Computed values

A nanosheet of HfSSe was studied in LAK, where its ionization potential (IP) equals 6.1 eV.
Within RPBE, the (11-20) surface plane of LiIr (space group P-6m2, hexagonal) (4.0 Å slab) is found to have a density of states N(E) averaged over approximately E_F ± 0.2 eV of 1.085 states/eV per atom.
Within HSE06@PBE, Hf2GeSi3N8 (space group Pm, monoclinic) is found to have a calculated energy gap of 3.5 eV.
Within PBEsol, HfZrO4 (space group Pmmn) is found to have a calculated minimum vertical band gap of 4.122 eV.
A nanosheet of CdGeI4 (space group Pm, monoclinic) (3-layer-thick film) was studied in PBE+D3(BJ), where its electron affinity equals 3.9 eV.
Within WC, the (311) surface plane of fcc elemental magnesium (9.5 Å slab) is found to have a density of states N(E) averaged over approximately E_F ± 0.2 eV of 0.522 states/eV per atom.
Within r²SCAN+D3(BJ), a P-for-Se substitution (site 2 of 2) in Sn2S3Se (space group P3m1, trigonal) (P doping level: 16.7%) is found to have a lattice constant a of 3.684 Å, a lattice constant c of 24.19 Å, an avg. dopant–NN distance (3 neighbors) of 2.610 Å and a relative change in volume per atom of -0.413 %.
In substituting for Ge in ScGeSbTe4 (space group R3m) (1 in 4) was studied in LDA, where its calculated energy separation between the highest filled and lowest empty states equals 0.000 eV.
Within MACE-MPA-0 (machine-learned potential), the (001) surface plane of MoAl12 (space group Im-3, cubic) (11.3 Å slab) is found to have a surface formation energy of 1.3 J/m2.
Within PBEsol, KCuS2 (space group Cmcm, orthorhombic) is found to have an average electron effective mass of 0.64 m_0.
Within PBE+D3(BJ), a Sc-for-Ti substitution (next to 6 Se) in Ti2SSe3 (space group P3m1, trigonal) (1/8 substitution) is found to have a substitution energy of 0.0 eV.
A neutral Se vacancy (site 1 of 3) in a sheet of PdNb2S3Se3 (27-atom cell) was studied in r2SCAN, where its density of states N(E) averaged over approximately E_F ± 0.4 eV equals 0.343 states/eV per atom.
A neutral Cu-site vacancy (site 2 of 3) in PtCu3Al6 (space group P3m1, trigonal) (supercell of 30 atoms) was studied in r2SCAN, where its density of states N(E) averaged over approximately E_F ± 0.4 eV equals 0.233 states/eV per atom.
Si3Ge2Sn (space group P3m1) was studied in r2SCAN (remark: doubtful: the gap is so narrow that the bands may be inverted), where its average electron effective mass equals 0.07 m_0.
Within r2SCAN, the (110) surface of gamma-TiAl (space group P4/mmm) (8.0 Å film) is found to have a density of states N(E) averaged over approximately E_F ± 0.2 eV of 1.025 states/eV per atom.
Within PBE, TiW2NiGe8 (space group Pm) is found to have a density of states N(E) averaged over approximately E_F ± 0.4 eV of 0.349 states/eV per atom.
Within WC, neutral antisite Sn on the Ge sublattice (next to 1 Ge and 3 Sn) in Sn2GeSi (space group P3m1, trigonal) (32-atom cell, chemical potentials of the pure elements) (remark: doubtful: it includes the strain energy of another functional's geometry) is found to have a formation energy of 0.3 eV.
Within PBEsol, the (10-10) surface plane of CoNi2Al3 (space group P-3m1, trigonal) (14.0 Å slab) is found to have a workfunction of 4.5 eV.
Within r2SCAN, the (110) surface plane of NbW2CrP2 (space group P4mm, tetragonal) (4.5 Å slab) (remark: doubtful) is found to have a workfunction of 4.6 eV.
Cd2HfSiO6 (space group Cm, monoclinic) was studied in PBEsol (remark: doubtful), where its directionally averaged hole effective mass (harmonic mean) equals 2.124 m_0.
As measured, MgZnO2 (alloy, P63mc) has a band gap of 4.5 eV (film). Within SCAN, MgZnO2 (space group R-3m, rhombohedral) is found to have a calculated widest band gap in the vicinity of the Fermi level of 3.271 eV and a calculated energy separation between the highest filled and lowest empty states of 3.271 eV.
In experiments on the (10-10) surface of ZnO (P63mc), the electron affinity is 4.6 eV (single crystal, (10-10) face, sputtered and annealed, extrapolated to time zero after annealing, ARUPS). Within r2SCAN, the (10-10) surface plane of B4 zinc monoxide (5.6 Å slab) is found to have an electron affinity of 4.3 eV.
Within PBEsol, NaZnSb (sodium zinc antimonide) (space group P4/nmm, tetragonal) is found to have a density of states N(E) averaged over approximately E_F ± 0.2 eV of 0.113 states/eV per atom.
Within HSE06, InGaSbP (space group I2_12_12_1, orthorhombic) (remark: doubtful: it includes the strain energy of another functional's geometry) is found to have an alloy formation enthalpy from the P-4m2 parent compounds InGaSb2 and InGaP2 of 29.55 meV per atom.